- B2 TiOs (Pm-3m): PET-OMat-S (machine-learned potential) volume 14.8 Å³/atom [expt.: volume = 14.61 Å³/atom (diffraction)]